At the r2SCAN+SOC level, monoclinic Sr2Ca2Cd2P2BiSb (Cm) shows a volume of 28.9 Å³/atom.
According to PET-OMat-S (machine-learned potential), LaCoCu2 (R3m) has a volume of 18.2 Å³/atom.
At the hybrid DFT (HSE06) level, tetragonal CaRh2GaSi (I4mm) (at 5 gigapascals) shows a volume of 16.7 Å³/atom.
According to DFT-PBEsol, Mg3HgS2Se2 (R3m) has a volume of 25.0 Å³/atom.
At the PET-OMAD-S+D3(BJ) (machine-learned potential) level, rhombohedral GeSiC2 (R3m) (at 10 gigapascals) shows a volume of 10.7 Å³/atom.
Experimentally, unstrained HgSe (F-43m) has a volume of 27.98 Å³/atom (diffraction). According to DFT-PBEsol, tiemannite (HgSe) (under biaxial strain of -3% in the (111) plane) has a volume of 28.0 Å³/atom.
According to DFT (r2SCAN), orthorhombic Sc2B3C (Imm2) has a volume of 9.5 Å³/atom.
According to PET-OMAD-S (machine-learned potential), orthorhombic Zn6SeSTe4 (I222) has a volume of 23.0 Å³/atom.
In experiments on Ti2Sn (P63/mmc), the volume is 17.81 Å³/atom (diffraction). At the PET-OMat-S (machine-learned potential) level, hexagonal Ti2Sn (P63/mmc) shows a volume of 18.4 Å³/atom.
According to HISS, Ca2Cu2NAs (P-6m2) has a volume of 16.7 Å³/atom.
Measurements on La4Ni3O8 (I4/mmm) find a volume of 13.72 Å³/atom (diffraction). According to DFT-PBEsol, tetragonal La4Ni3O8 (I4/mmm) (remark: doubtful) has a volume of 13.2 Å³/atom.
According to MS1, TiSi3C4 (Pmm2) (-0.5% biaxial strain in the (001) plane) has a volume of 11.0 Å³/atom.
According to PET-MAD-S 1.6 (machine-learned potential), monoclinic Bi8Pd3Rh (C2/m) has a volume of 25.8 Å³/atom.
At the DFT (LDA) level, Cu2GaTlS4 (I-42m) shows a volume of 19.4 Å³/atom.
At the DFT-PBEsol level, rhombohedral Ni3C (under biaxial strain of -1.2% in the (0001) plane) shows a volume of 9.4 Å³/atom.
At the DFT (r2SCAN) level, CdAlSbTe (R3m) shows a volume of 32.0 Å³/atom.